Computed values

Within DFT (LDA), carbon diselenide (CSe2) (Pbcn, #60) is found to have an average volume per atom of 25.4 Å³/atom.
Ba2MgMoO6 (Fm-3m) was studied in DD-RSH-CAM, where its theoretical direct band gap equals 4.581 eV. As measured, Ba2MgMoO6 (Fm-3m) has a band gap of 2.7 eV (powder, diffuse reflectance).
Within DFT-PBEsol, Ir6Cu3AlIn2 (C2/m, #12) is found to have an average nearest-neighbor distance at the 12-coordinate Ir site of 2.727 angstrom.
Within DFT (LDA), AlPd2Cu (P4/mmm, #123) is found to have a θ_D^el of 417.2 K.
Within HSE06+BSE, wurtzite beryllium oxide (P63mc, #186) (under uniaxial strain of -2.4% in the [1-100] direction) is found to have an E_b (lowest direct exciton) of 0.659 eV, a spectral position of the lowest-energy bright exciton of 9.035 eV and a refractive index at 589 nm including excitonic effects of 1.790. In the lab, unstrained BeO (hexagonal, P63mc) shows a refractive index of 1.72 (at 589 nm). In the lab, unstrained BeO (wurtzite, P63mc) shows an exciton binding energy of 175 meV.
Within r²SCAN0, Ca3Cu2Zn2P4 (P-3m1, #164) (remark: doubtful) is found to have a theoretical direct band gap of 2.057 eV.
Within DFT-PBEsol, Li2ZnTi3O8 (P213, #198) ((001) in-plane biaxial strain of +0.8%) is found to have a min. optical phonon freq. at Γ (imag. as negative) of 90.67 cm⁻¹, a direction-averaged optical dielectric constant of 4.984 and a n_∞ (orientational average) of 2.233.
Within PET-OMat-S (machine-learned potential), Ti3Co2Si3 (Cmcm) (-1.2% uniaxial strain along [010]) is found to have a strain energy per atom of 1.120 meV atom⁻¹ and an axial stress under uniaxial loading (tensile positive) of -2.196 GPa.